Simulation summary

FeCo3Al2 (P4/mmm, #123), +1% strain applied along the [001] axis; WC; cell volume per atom: 11.4 Å^3/atom
MnFe2Pt2Ni (P4/mmm, #123); PET-OMat-S (machine-learned potential) (remark: not the ground state); cell volume per atom: 13.4 Å^3/atom
Zr4Ni5Ag3Sn4 (P-43m, #215); PET-OMat-S (machine-learned potential); cell volume per atom: 17.2 Å^3/atom
CaPdPO6 (P312), -1.2% biaxial strain in the (0001) plane; TM; cell volume per atom: 11.3 Å^3/atom
Sn4H8N2S2 (C2/c, #15); rVV10; cell volume per atom: 16.4 Å^3/atom
MoIr3 (P63/mmc); PET-OMAD-S (machine-learned potential); cell volume per atom: 14.2 Å^3/atom [measured: volume = 14.29 Å³/atom (diffraction)]
Sc4CoCu2Ga (R-3m, #166), (10-10) biaxial strain, ε = -2.4%; PET-OMat-S (machine-learned potential); cell volume per atom: 16.7 Å^3/atom
Ta5Mo (Cmmm, #65), external pressure of 16 GPa; EAM (force field); cell volume per atom: 16.4 Å^3/atom
Mn2Ru3Pt2Ni3 (P4/mmm, #123); PBEsol; cell volume per atom: 12.6 Å^3/atom
Ti2Si2O7 (C2/m, #12); PBEsol; cell volume per atom: 11.0 Å^3/atom
SrHg2InBi (C2/m); vdW-DF; cell volume per atom: 31.8 Å^3/atom
NaSbTe2 (P1, #1), P1 site ordering, fraction of unlike pairs = 58%; PET-OMat-S (machine-learned potential); cell volume per atom: 33.5 Å^3/atom
MoPtPdCu (F-43m, #216); EAM (force field); cell volume per atom: 14.8 Å^3/atom
Cd2SSe (C2/m); r2SCAN; cell volume per atom: 21.7 Å^3/atom
SnPbGe4Si10 (Amm2); PBEsol; cell volume per atom: 22.4 Å^3/atom
IF5 (iodine pentafluoride) (Cmc2_1, #36), external pressure of 2 GPa; r2SCAN+D3(BJ); cell volume per atom: 14.2 Å^3/atom [measured: IF5 (C2/c) at ambient pressure: volume = 15.91 Å³/atom (diffraction)]
SrPbGe2O6 (Fm-3m, #225), -0.75% strain applied along the [111] axis; rVV10; cell volume per atom: 11.9 Å^3/atom
UNi4Al (F-43m, #216), (001) biaxial strain, ε = +3%; r2SCAN; cell volume per atom: 13.5 Å^3/atom
MgV2O5 (Cmcm, #63), external pressure of 6 GPa; PBEsol; cell volume per atom: 11.9 Å^3/atom
Ba3Mg3In2Ga (P-62m, #189), (11-20) biaxial strain, ε = +3%; PBEsol; cell volume per atom: 32.1 Å^3/atom
C30H12O4 (P-1), at 4 GPa; HSE06+D3; cell volume per atom: 8.3 Å^3/atom [measured: C30H12O4 (P-1) at ambient pressure: volume = 9.64 Å³/atom (100 K, diffraction)]
ZrFeCo4 (F-43m, #216); PET-OMat-S (machine-learned potential); cell volume per atom: 12.9 Å^3/atom
β-tungsten trioxide (Pbcn, #60); r2SCAN+SOC; cell volume per atom: 13.4 Å^3/atom [measured: WO3 (P21/c): volume = 13.24 Å³/atom (diffraction)]
Lu2Cu2SrPbTe6 (Amm2); r2SCAN+rVV10; cell volume per atom: 28.2 Å^3/atom